Crystal, Space group, Case, Theory, Remark, Result, experiment
NaCs2NF6, Fm-3m, pressure: 9 GPa, r2SCAN+D4+SOC, -, calculated smallest direct gap 3.340 eV, -
AlAg2, Cmcm, -, PET-OMAD-S (machine-learned potential), -, volume 16 Å³ per atom, -
PdCuAsO, P4/nmm, "+1.5% biaxial strain in the (001) plane, other dimensions held", r2SCAN meta-GGA, -, "density of states within about 0.2 eV of the Fermi level 0.528 states/eV per atom; mean in-plane stress, positive in tension 3.817 GPa", -
Al3AuY4, Pmm2, -, GGA-PBEsol, -, energy of formation -0.5 eV per atom, -
SrO, Pm-3m, pressure: 10 GPa, TASK, doubtful, hole mass (harmonic mean over directions) 0.908 m_e, -
TaZrSrBaO6, P4/nmm, [001]–[110] shear strain: +2.25%, r2SCAN-L, -, calculated band gap 0.0 eV, -
Cd4Rh2Mn, P4/mmm, -, HSE06 hybrid DFT, -, calculated band gap 0.0 eV, -
wurtzite LiBr, P63mc, pressure: 4.5 GPa, GGA-PBEsol, -, volume 21 Å³ per atom, LiBr (Fm-3m) at ambient pressure: volume = 20.81 Å³/atom (diffraction)
CrB-type MnB, -, -, PBEsol+DMFT, -, largest lasting moment of a d shell in the paramagnet 1.070 μB; largest instantaneous moment of a d shell 2.148 μB; mass enhancement of the quasiparticles 2.630, -
AlCoRuNb, F-43m, -, r2SCAN meta-GGA, -, bulk modulus 215 GPa, -
Co4Fe5Si3, Imm2, -, DFT-LDA, -, net moment 1.2 μB per atom, -
Ni4Pt4Mn3, Immm, "-2.25% (001) biaxial strain, out-of-plane dimension fixed", GGA-PBEsol, not the ground state, mean distance to the nearest neighbour 2.517 Å; shortest distance from Mn to its first shell of neighbours 2.481 Å; longest distance from Mn to its first shell of neighbours 2.791 Å, -